Computed values

1. Ge2SeTe, sheet: HSE03 calculated direct band gap 0.894 eV
2. rock-salt AgBr: GW (G0W0 from PBE) calculated direct band gap 3.872 eV; vs experiment: AgBr (phase not stated): smallest direct gap = 4.44 eV (4.2 K, exciton peak plus binding energy, optical absorption)
3. GaAl2N3 (space group P3m1): LAK calculated direct band gap 3.855 eV; vs experiment: GaAl2N3 (alloy, P63mc): band gap = 4.87 eV (film, optical transmittance and reflectance)
4. tetragonal ordered Hf0.5Zr0.25Ti0.25S2 (space group P-42m), at 10 GPa: HSE calculated direct band gap 1.391 eV
5. YAl3N4 (space group Cmmm): GGA-PBE calculated direct band gap 1.755 eV
6. rhombohedral BaMgSe2 (space group R-3m), at 6 GPa: HSE06@PBE calculated direct band gap 3.160 eV
7. trigonal InGaAlN3 (space group P3m1): GGA-PBEsol calculated direct band gap 1.720 eV
8. monoclinic ordered Mg0.5Zn0.5WO4 (space group P2), +3% biaxial strain in the (001) plane, other dimensions held: r²SCAN calculated direct band gap 3.508 eV
9. Sc2PbS4 (space group Pnma): r2SCANh calculated direct band gap 2.713 eV
10. corundum-type In2O3, +1.5% biaxial strain in the (0001) plane: PBE0@PBE calculated direct band gap 3.260 eV; vs experiment: unstrained In2O3 (cubic bixbyite, Ia-3): band gap = 2.9 eV
11. tetragonal Sr2H2ClBr (space group P4mm), at 12 GPa: GW (G0W0 from LDA) calculated direct band gap 4.956 eV
12. rhombohedral ordered CdSe0.5Te0.5 (space group R3m), +1.2% biaxial strain in the (0001) plane: RPBE+SOC (remark: doubtful: the gap is so narrow that the bands may be crossed or inverted) calculated direct band gap 0.084 eV
13. Ag2AlBZrO6 (space group R3m): GW (G0W0 from PBE) calculated direct band gap 2.011 eV
14. monoclinic ordered GeS0.25Se0.5Te0.25 (space group Pm): r2SCAN+rVV10 calculated direct band gap 0.998 eV
15. trigonal CdZn5Te6 (space group P3m1): PBE0@PBE calculated direct band gap 2.303 eV
16. Pd3Nb2Te8 (space group Pbam): r²SCAN calculated direct band gap 0.420 eV
17. tetragonal perovskite BaTiO3: PBE0 calculated direct band gap 4.408 eV; vs experiment: smallest direct gap = 3.05 eV (tetragonal, single crystal, 298 K, from k^2 extrapolation, optical absorption edge)
18. trigonal CdHg3Zn2Te6 (space group P3m1): r²SCAN calculated direct band gap 0.235 eV
19. monoclinic CaGa4O7 (space group C2/c), -1% uniaxial strain along [001]: HSE06@PBE calculated direct band gap 4.137 eV
20. NaCu3O2 (space group R-3m): LDA (VWN) calculated direct band gap 1.308 eV
21. rhombohedral MoS2: HSE06@PBE calculated direct band gap 2.334 eV
22. orthorhombic TiGeO4 (space group Cmmm), +0.5% biaxial strain in the (010) plane: HSEsol calculated direct band gap 2.764 eV
23. W3MoSe6Te2 (space group Pmm2), +2% uniaxial strain along [001], other dimensions held: LDA calculated direct band gap 0.829 eV
24. orthorhombic BePbF4 (space group Pnma), at 0.5 GPa: rev-vdW-DF2 calculated direct band gap 5.212 eV
25. cubic ordered Mg0.75Cd0.25O (space group Pm-3m): HSE calculated direct band gap 4.488 eV
26. rhombohedral ordered Hf0.2Zr0.8O2 (space group R-3m), at 9 GPa: GGA-PBE calculated direct band gap 3.823 eV
27. wurtzite InSb: TASK calculated direct band gap 0.172 eV; vs experiment: InSb (ZnS type, F-43m): band gap = 0.17 eV (298 K)
28. tetragonal YSc2InN4 (space group I-4m2): GGA-PBE calculated direct band gap 0.769 eV
29. orthorhombic ordered Sn0.5Ge0.5Se (space group Pmn21), +1.6% biaxial strain in the (010) plane: HSE calculated direct band gap 1.321 eV
30. Cu2Sc2S3Se (space group C2), -3% uniaxial strain along [100]: LDA calculated direct band gap 1.242 eV
31. cubic ZnF2 (space group Fm-3m), at 2.5 GPa: GGA-PBEsol calculated direct band gap 4.102 eV; vs experiment: ZnF2 (P42/mnm) at ambient pressure: band gap = 7.0 eV
32. orthorhombic MgCoGeO4 (space group Imma), +1% biaxial strain in the (010) plane, other dimensions held: HSE calculated direct band gap 3.532 eV, highest spin moment of any atom 2.511 μB